## Zr2NbCN2 (I4mm)
PBEsol results
elastic constant C33: 596.7 GPa
elastic constant C44: 134.9 GPa
Poisson's ratio (Hill average): 0.241
longitudinal speed of sound in a polycrystal: 8.186 km/s
transverse speed of sound in a polycrystal: 4.780 km/s
elastic Debye temperature: 696.4 K

## brucite MgH2O2 (P-3m1), +2% biaxial strain parallel to (0001)
r2SCAN+rVV10 results
calculated band gap: 5.12 eV

## ZB gallium monoarsenide, under 2 GPa pressure
PET-OMAD-S (machine-learned potential) results
remark: without LO-TO splitting
highest zone-center phonon frequency: 266 cm⁻¹
expt.: GaAs (F-43m) at ambient pressure: highest zone-centre phonon = 268.2 cm⁻¹ (far-infrared ellipsometry)

## GaAlN2 (R3m), +1% uniaxial strain along [1-100]
PET-OMAD-S+D3(BJ) (machine-learned potential) results
volume: 10.8 Å³ per atom

## rock-salt PbSe (Fm-3m), +1.2% uniaxial strain along [001]
r2SCAN results
mean electron effective mass: 0.15 electron masses
expt.: unstrained PbSe (Fm-3m): electron mass = 0.07 m_e (300 K)

## IrCuGa2 (P4/mmm)
optB88-vdW results
remark: doubtful: it relaxed to a cell whose proportions differ from the given one's by over 8%
density of states within about 0.2 eV of the Fermi level: 0.493 states/eV per atom
mean Fermi velocity: 3.665 10⁵ m/s

## ZnO (F-43m), -1.2% uniaxial strain along [110]
PBEsol on HSE06 bands with spin–orbit coupling results
electron mobility at 300 K (mean over directions): 312.1 cm²/(V s)
electron mobility at 300 K (along the stress): 306.9 cm²/(V s)
electron mobility at 300 K (across the stress, on average): 314.6 cm²/(V s)
expt.: unstrained ZnO (wurtzite, P63mc): electron mobility = 200 cm²/(V s) (bulk)

## NbRhCo2 (P4/mmm)
PBE results
remark: doubtful: it includes the strain energy of another functional's geometry
formation energy: -0.23 eV per atom

## L12 AuCu3
SCAN results
remark: doubtful
mean Fermi velocity: 8.654 10⁵ m/s

## BaSrCl4 (P4/mmm)
PBEsol results
remark: doubtful: the result may have an error that comes from the set-up or the analysis
mean electron effective mass: 0.60 electron masses

## WSi2Ru (Fm-3m)
PBE results
remark: without LO-TO splitting
highest zone-center phonon frequency: 308 cm⁻¹

## LaGeSi (P6_3/mmc)
PET-OMAD-S (machine-learned potential) results
elastic constant C44: 48.70 GPa
Poisson's ratio (Hill average): 0.318
longitudinal speed of sound in a polycrystal: 4.335 km/s
transverse speed of sound in a polycrystal: 2.240 km/s
elastic Debye temperature: 266.5 K

## AlBN2 (P3m1), -2.25% uniaxial strain along [1-100], other dimensions held
PET-OMat-S (machine-learned potential) results
energy relative to the unstrained cell: 5.705 meV/atom
uniaxial stress, positive in tension: -10.00 GPa

## TaMo3N4 (P-6m2)
PBEsol results
volume: 10.0 Å³ per atom

## Zn2STe (P-4m2), (001) plane strained biaxially by +3%, remaining dimensions unchanged
PBEsol+D3(BJ)+U results
energy relative to the unstrained cell: 16.92 meV/atom
mean in-plane stress, positive in tension: 3.891 GPa

## strontiofluorite (strontium difluoride), under 5 GPa pressure
PBEsol results
lattice constant a: 5.638 Å
density: 4.656 g/cm³
mean distance to the nearest neighbour: 2.441 Å
shortest distance from F to its first shell of neighbours: 2.441 Å
longest distance from F to its first shell of neighbours: 2.441 Å
change in volume: -5.781 %
expt.: SrF2 (Fm-3m) at ambient pressure: a = 5.8 Å, density = 4.24 g/cm³ (293 K)

## titanium trialuminide (Cmmm)
WC results
calculated band gap: 0.00 eV
expt.: TiAl3 (phase not stated): band gap = 0 eV (metallic, no gap)

## In4P3Sb (P-43m)
PBEsol results
volume: 27.6 Å³ per atom

## A15 Nb3Ir
PBEsol results
remark: without LO-TO splitting
highest zone-center phonon frequency: 294 cm⁻¹

## body-centered cubic elemental barium, -1.2% [111] uniaxial strain
r2SCAN results
resistivity at 300 K: 24.6 μΩ cm
expt.: unstrained Ba (bcc, Im-3m): resistivity = 36 μΩ cm (273 K)

## GaAl2N3 (I4/mmm), +1% uniaxial strain along [100]
PBE results
hole mass (harmonic mean over directions): 0.715 m_e

## CdZn2SeTe2 (I-4m2)
PET-OMat-S+D3(BJ) (machine-learned potential) results
volume: 28.2 Å³ per atom

## cubic cesium cadmium trichloride
PBEsol+D3 results
volume: 27.8 Å³ per atom
expt.: volume = 28.12 Å³/atom (diffraction)

## ScAgSn (F-43m)
rSCAN results
density of states within about 0.2 eV of the Fermi level: 0.121 states/eV per atom